Simulation summary

Ac4AsP3 (No. 221) / r²SCAN+rVV10 / cell volume per atom 31.6 A^3/atom
Mg27BaB48 (No. 189) / r2SCAN meta-GGA / cell volume per atom 11.2 A^3/atom
In16N15 (No. 217), spin-restricted / r2SCAN meta-GGA / mass per unit volume 6.82 g/cm^3 / cohesive energy E_c 3.59 eV per atom / density of states at the Fermi energy 0.116 per eV per atom
Ti4C3Bi2 (No. 164) / r2SCAN meta-GGA / total magnetic moment per atom 0.00 μB per atom
(N2O)(SO2F2)2 (P1), (-111) surface / r²SCAN+rVV10 / surface energy σ 0.11 J/m^2
Fe2SrAs2 (No. 139) / r2SCAN meta-GGA / total magnetic moment per atom 0.00 μB per atom
Hf12Zn8N9 (No. 143), spin-restricted / r2SCAN meta-GGA / mass per unit volume 11.74 g/cm^3 / cohesive energy E_c 5.71 eV per atom / density of states at the Fermi energy 0.458 per eV per atom
InNi3As (No. 187) / r2SCAN meta-GGA / mass per unit volume 8.64 g/cm^3 / energy above the lowest-energy combination of other phases 63 meV/atom / density of states at the Fermi energy 0.51 per eV per atom
Mg8Ga11Sn8As27 (I-4) / r2SCAN meta-GGA / mass per unit volume 4.72 g/cm^3 / energy above the lowest-energy combination of other phases 43 meV/atom / cohesive energy E_c 3.14 eV per atom
MgAs (Pbca) / r2SCAN meta-GGA / mass per unit volume 3.67 g/cm^3 / energy above the lowest-energy combination of other phases 106 meV/atom / cohesive energy E_c 2.86 eV per atom
Pt4Rh (No. 87) / r2SCAN meta-GGA / mass per unit volume 19.47 g/cm^3 / energy above the lowest-energy combination of other phases 0 meV/atom / cohesive energy E_c 5.63 eV per atom / density of states at the Fermi energy 1.27 per eV per atom
InBiSe3 (No. 160) / r²SCAN+rVV10 / static relative permittivity ε_r screening a point charge 33.8
Sn6PdHo2 (No. 65) / r2SCAN meta-GGA / cell volume per atom 24.7 A^3/atom
Al4ZnPdAs4 (No. 82) / r2SCAN meta-GGA / ion-clamped dielectric constant (r²SCAN) 14.65
Ca2CsNH2 (No. 164), (01-12) surface / r²SCAN+rVV10 / surface energy σ 0.42 J/m^2
InCu5Gd (No. 166), (01-18) surface / r2SCAN meta-GGA / E_vac − E_F 4.12 eV
Ti3N (R-3c), (10-10) surface / r2SCAN meta-GGA / surface energy σ 2.48 J/m^2
Mg2TlSn2As5 (P-4) / r²SCAN+rVV10 / cell volume per atom 27.9 A^3/atom
Ga2Y4O9 (No. 14), (20-1) surface / r2SCAN meta-GGA / surface energy σ 1.20 J/m^2
HfRb2Te3 (No. 12) / r²SCAN+rVV10 / total magnetic moment per atom 0.00 μB per atom
Zn2Fe (No. 123), (111) surface / r2SCAN meta-GGA / surface energy σ 1.25 J/m^2
Al3InSb4 (No. 31) / HSE06 hybrid DFT / calculated smallest valence-to-conduction band separation at the same k-point 1.38 eV
Ni23Ge6Se4 (No. 38) / r²SCAN+rVV10 / mass per unit volume 8.61 g/cm^3 / cohesive energy E_c 4.77 eV per atom / density of states at the Fermi energy 0.353 per eV per atom
Nb5Pd5Te2 (P-4m2) / r2SCAN meta-GGA / E_form -0.34 eV per atom
Li2CeCl6 (P42/mnm) / r2SCAN meta-GGA / cell volume per atom 24.4 A^3/atom
K3LaIrO6 (R-3c) / r²SCANh / maximum on-site magnetic moment 1.17 Bohr magnetons / saturation magnetization 0.00 T / energy by which FM order is favored over the best competing order -5 meV per magnetic atom
TiO (Pmmn) / r2SCAN meta-GGA / cell volume per atom 10.7 A^3/atom; vs experiment: TiO (Fm-3m): volume = 9.89 Å³/atom (diffraction)
Cd3AsTe2 (No. 36), (101) surface / r²SCAN+rVV10 / surface energy σ 0.36 J/m^2
FeCr11Si24 (No. 21) / r2SCAN meta-GGA / mass per unit volume 5.18 g/cm^3 / energy above the lowest-energy combination of other phases 53 meV/atom / cohesive energy E_c 4.52 eV per atom
Al22Mg7O40 (No. 5) / r2SCAN meta-GGA / cell volume per atom 9.5 A^3/atom
Ga4Pt3Cs (No. 123) / r²SCAN+rVV10 / bulk modulus K 38 GPa
CuNd3O6 (No. 10) / HSE06 hybrid DFT (remark: 4f levels left out) / calculated band-gap energy 2.27 eV